DFT results

We ran r2SCAN+rVV10 on Cs3(PF6)2Br (space group R-3c) and found that its volume is 20.0 Å³/atom.

When As1 Bi2 Nb1 O8 (space group I-4) is calculated with DFT-r2SCAN, the bulk modulus is 139 GPa, the shear modulus is 30 GPa and the Young's modulus is 84 GPa.

When L21 ScAu2Al is calculated with anisotropic Eliashberg theory in PBEsol, the superconducting temperature by anisotropic Eliashberg theory is 4.6 K. Measurements on it find a superconducting temperature of 4.95 K (from the heat capacity, on a polycrystal).

When H7 Sr2 Y1 (space group Imm2) is calculated with DFT-HSE06, the theoretical least direct gap is 2.56 eV.